Calculated properties

Crystal, Symmetry, System, Method, Remark, E_form [eV per atom], lab value
CrV2C, Cmcm, -, SevenNet-0 (machine-learned potential), doubtful: it relaxed to a cell whose proportions differ from the given one's by over 8%, -0.36, -
TiMnCo4Sn2, P4/mmm, 1 + 1 superlattice, PET-OMat-S (machine-learned potential), -, -0.24, -
FrKAgAuTe2, P3m1, 1 + 1 superlattice, DFT (r2SCAN), -, -0.76, -
Ca2SnPbAsP, "P4mm, No. 99", (1+1) SL, mBEEF, -, -0.79, -
ScTiCuAl3, P3m1, 1 + 1 superlattice, DFT (PBEsol), -, -0.38, -
Li2Cd2Ag, "P4/m, No. 83", (1+1) SL, DFT (PBEsol), -, -0.22, -
trititanium aluminide (Ti3Al), "Pmmn, No. 59", -, rMS-RPBEl, doubtful: it includes the strain energy of another functional's geometry, -0.26, Ti3Al (P63/mmc): formation enthalpy -100.4 kJ/mol (300 K)
NbSeSH, "R3m, No. 160", (1+1) SL, rVV10, -, -0.83, -
HfTi2AlN, "Cmcm, No. 63", -, DFT (PBEsol), -, -1.06, -
TaNbSe2S2, "Cm, No. 8", (1+1) SL, HSE06+D3(BJ), -, -1.07, -
rubidium tetrachloromanganate(II) (Rb2MnCl4), "I4/mmm, No. 139", -, DFT (PBEsol), not the ground state, -1.63, -
CdI2-type silicon disulfide, -, -, TM, doubtful: it includes the strain energy of another functional's geometry, -0.73, "SiS2 (Ibam): formation enthalpy -250 kJ/mol, or -0.88 eV/atom (298 K, thermochemical tables)"
AuIn, "P63/mmc, No. 194", -, r²SCAN+D3(BJ)-ATM, -, -0.27, AuIn (phase not stated): formation enthalpy -10.8 kcal/mol (298.15 K)
AgGaSeS, "P-4m2, No. 115", (2+2) SL, DFT (r2SCAN), -, -0.56, -
FeNi2, "P-3m1, No. 164", -, RPA@PBEsol, doubtful: it includes the strain energy of another functional's geometry, -0.01, -
AgAlGaS3Br, Cm, 1 + 1 superlattice, DFT-LDA, doubtful: it includes the strain energy of another functional's geometry, -0.84, -
Hf4ZrTiN2, Cmmm, 1 + 1 superlattice, hybrid DFT (HSE06), -, -0.91, -
L12 PtNi3, Pm-3m, -, RPA@PBEsol, doubtful: it includes the strain energy of another functional's geometry, -0.09, -
TlAgS, "P4/nmm, No. 129", -, MS2, -, -0.14, "TlAgS (phase not stated): formation enthalpy -72.9 kJ/mol (298 K, EMF)"
Mo2AlN, "P-6m2, No. 187", -, RPA@r²SCAN, -, -0.27, -
Nd2MnReGe2, "P-4m2, No. 115", (1+1) SL, TM, doubtful: it includes the strain energy of another functional's geometry, -0.46, -
TiMoS2Se2, P3m1, -, rVV10, -, -0.94, -
ZrPdPtSi2, "I-4m2, No. 119", -, DFT-LDA, -, -0.88, -
Pd3Al, "Pm-3m, No. 221", -, PET-OMat-S (machine-learned potential), -, -0.62, -
Ag3Pt, Pm-3m, -, DFT (r2SCAN), -, -0.02, -
PbSiGe6C2, "Pmm2, No. 25", (2+2) SL, DFT (PBEsol), -, 0.40, -
VPt, "P4/mmm, No. 123", -, TM, -, -0.56, -
Zr2Ir4SnSi, "C2/m, No. 12", (2+2) SL, DFT (PBEsol), -, -0.68, -
CoPdSi2, "Pmn21, No. 31", (2+2) SL, DFT (PBEsol), -, -0.62, -
CaCe3Se4, "Cmmm, No. 65", -, DFT (r2SCAN), doubtful: it includes the strain energy of another functional's geometry, -2.05, -
ordered InBr0.5Cl0.5, "Pmmm, No. 47", (3+3) SL, DFT-LDA, doubtful: it includes the strain energy of another functional's geometry, -0.85, -
Sr4Ag4AsPBi2, "P3m1, No. 156", (1+1) SL, hybrid DFT (HSE06), doubtful: it includes the strain energy of another functional's geometry, -0.73, -